{"compound": "ZrPdS4", "space_group": "P2/m", "method": "rVV10", "remark": "without LO-TO splitting", "maximum zone-center phonon frequency (no LO-TO splitting) [cm-1]": 321}
{"compound": "alpha-MgH2", "space_group": "P42/mnm", "system": "at 8 GPa", "method": "PW91", "electron effective mass [m_0]": 0.53}
{"compound": "CsCdAs3O6", "space_group": "R3", "method": "GW (G0W0@PBE)", "calculated electronic band gap [eV]": 4.23}
{"compound": "CoHgAsBr", "space_group": "P3m1, trigonal", "method": "DFT-LDA", "cell volume per atom [Å3/atom]": 21.1}
{"compound": "S", "space_group": "P3121", "method": "DFT (PBE)", "remark": "doubtful: it relaxed to a cell whose proportions differ from the given one's by over 8%", "C33 [GPa]": 101.6, "C44 [GPa]": 1.93, "Poisson's ratio (Hill)": 0.247, "experimental value": "S (amorphous, glassy): Poisson's ratio = 0.379 (273 K)"}
{"compound": "Pb3HfTi2O9", "space_group": "Cmmm", "method": "DFT-LDA", "electron effective mass [m_0]": 0.68}
{"compound": "AgZnBiS4", "space_group": "I-4, tetragonal", "system": "external pressure of 0.5 GPa", "method": "hybrid DFT (HSE06)", "calculated smallest direct gap [eV]": 0.848}
{"compound": "Ca2ScVO6", "space_group": "I4/m, tetragonal", "system": "-1% (001) biaxial strain", "method": "r²SCAN+rVV10", "electron effective mass [m_0]": 1.07}
{"compound": "CrHf4NbN6", "space_group": "P-3m1, trigonal", "system": "uniaxial strain ε = -1.2% along [0001]", "method": "r²SCAN+rVV10", "net magnetic moment μ [Bohr magnetons per atom]": 0.15}
{"compound": "CdSnSbBi", "space_group": "R3m", "system": "+1.5% biaxial strain in the (0001) plane", "method": "DFT (PBEsol)", "cell volume per atom [Å3/atom]": 36.2}
{"compound": "Cs2NaCl3", "space_group": "P-3m1, trigonal", "method": "GW (G0W0@PBE)", "calculated electronic band gap [eV]": 7.37}
{"compound": "TiVFe2", "space_group": "P4/mmm", "system": "-1% biaxial strain in the (001) plane", "method": "DFT (PBEsol)", "DOS near EF (about ±0.2 eV) [states/eV per atom]": 0.920, "mean carrier speed at the Fermi energy [10⁵ m/s]": 2.532, "spin polarisation near the Fermi level [%]": 55.33, "largest atomic spin magnetic moment [μ_B]": 0.485, "E_strained − E_unstrained [meV/atom]": 2.418, "average in-plane stress (σxx + σyy)/2 (tensile > 0) [GPa]": -3.323}
{"compound": "MoCo", "space_group": "P-6m2, hexagonal", "method": "DFT (PBEsol)", "DOS near EF (about ±0.2 eV) [states/eV per atom]": 1.097, "mean carrier speed at the Fermi energy [10⁵ m/s]": 3.593, "spin polarisation near the Fermi level [%]": -11.14, "largest atomic spin magnetic moment [μ_B]": 0.450}
{"compound": "ScBi", "space_group": "Fm-3m", "system": "on the lattice of ScSb", "method": "DFT (PBEsol)", "DOS near EF (about ±0.2 eV) [states/eV per atom]": 0.188, "mean carrier speed at the Fermi energy [10⁵ m/s]": 6.799, "GH [GPa]": 40.02, "Hill-averaged Young's modulus [GPa]": 104.4, "C11 [GPa]": 207.5, "C12 [GPa]": 29.49}
{"compound": "bcc W", "method": "DFT (PBE)", "cell volume per atom [Å3/atom]": 16.0, "experimental value": "volume = 15.85 Å³/atom (diffraction)"}
{"compound": "In2NAs", "space_group": "P3m1", "system": "on the lattice of In2NP", "method": "r²SCAN+D4", "calculated electronic band gap [eV]": 0.00}
{"compound": "Al3PAs2", "space_group": "P3m1, trigonal", "method": "DFT (PBE)", "electron effective mass [m_0]": 0.33}
{"compound": "BiCuSeO", "space_group": "P4/nmm, tetragonal", "system": "external pressure of 2.5 GPa", "method": "DFT (PBEsol)", "lowest optical phonon frequency at Γ (imaginary shown as negative) [cm-1]": 59.90}
{"compound": "FeSn2", "space_group": "Fmmm, orthorhombic", "system": "uniaxial strain ε = +2% along [001]", "method": "DFT (r2SCAN)", "DOS near EF (about ±0.4 eV) [states/eV per atom]": 0.403, "largest atomic spin magnetic moment [μ_B]": 2.478, "experimental value": "unstrained FeSn2 (C16 (CuAl2 type), I4/mcm): ordered moment = 1.64 μB (for Fe, 5 K)"}
{"compound": "Sr2OBr2", "space_group": "Cmmm, orthorhombic", "method": "SevenNet-0 (machine-learned potential)", "cell volume per atom [Å3/atom]": 27.5}
{"compound": "AlNbO4", "space_group": "I-4m2, tetragonal", "method": "SevenNet-l3i5 (machine-learned potential)", "lowest optical phonon frequency at Γ (imaginary shown as negative) [cm-1]": 134.2}
{"compound": "Ta2WSi6", "space_group": "C222, orthorhombic", "method": "MACE-MPA-0 (machine-learned potential)", "remark": "without LO-TO splitting", "maximum zone-center phonon frequency (no LO-TO splitting) [cm-1]": 412}
{"compound": "VO2(B)", "space_group": "C2/m, monoclinic", "system": "uniaxially strained by -3% along [100], zero transverse strain", "method": "DFT (PBEsol)", "net magnetic moment μ [Bohr magnetons per atom]": 0.33}
{"compound": "rock-salt ZrN", "space_group": "Fm-3m", "method": "DFT-LDA", "lattice constant a [Å]": 4.531, "crystal density [g/cm^3]": 7.514, "nearest-neighbor distance averaged over all atoms [Å]": 2.265, "experimental value": "a = 4.577 Å (fcc), density = 7.09 g/cm³ (fcc)"}
{"compound": "Ru4Ir3", "space_group": "P3m1, trigonal", "method": "DFT (PBEsol)", "lattice constant a [Å]": 2.707, "lattice constant c [Å]": 30.11, "crystal density [g/cm^3]": 17.04, "nearest-neighbor distance averaged over all atoms [Å]": 2.636, "shortest center-to-vertex distance in the Ir coordination polyhedron [Å]": 2.644, "d_max from Ir to its first coordination shell [Å]": 2.722}
{"compound": "MnZnS2", "space_group": "Cm, monoclinic", "method": "r²SCAN+rVV10", "largest atomic spin magnetic moment [μ_B]": 4.084}
{"compound": "simple cubic Sn", "system": "input structure in space group R-3m", "method": "SevenNet-l3i5 (machine-learned potential)", "cell volume per atom [Å3/atom]": 29.5, "experimental value": "Sn (I41/amd): volume = 27.06 Å³/atom (298 K, diffraction)"}
{"compound": "Rb4CuAsBr3", "space_group": "P-6m2, hexagonal", "method": "DFT (PBEsol)", "DOS near EF (about ±0.2 eV) [states/eV per atom]": 0.254}
{"compound": "LiScS2", "space_group": "P-6m2", "method": "DFT (PBE)", "enthalpy of formation [eV/atom]": -1.62}
{"compound": "AgHgSbS3", "space_group": "Cc, monoclinic", "system": "cell parameters taken from AgHgAsS3", "method": "HSE06@PBE", "calculated smallest direct gap [eV]": 2.174}
{"compound": "NbFe2As12", "space_group": "C2/c, monoclinic", "method": "DFT (PBE)", "cell volume per atom [Å3/atom]": 18.5}
{"compound": "MnFeCo", "space_group": "P3m1, trigonal", "system": "uniaxial strain ε = +2.4% along [11-20]", "method": "vdW-DF-cx", "remark": "doubtful", "DOS near EF (about ±0.2 eV) [states/eV per atom]": 1.415, "mean carrier speed at the Fermi energy [10⁵ m/s]": 2.851, "spin polarisation near the Fermi level [%]": -4.70, "largest atomic spin magnetic moment [μ_B]": 0.796}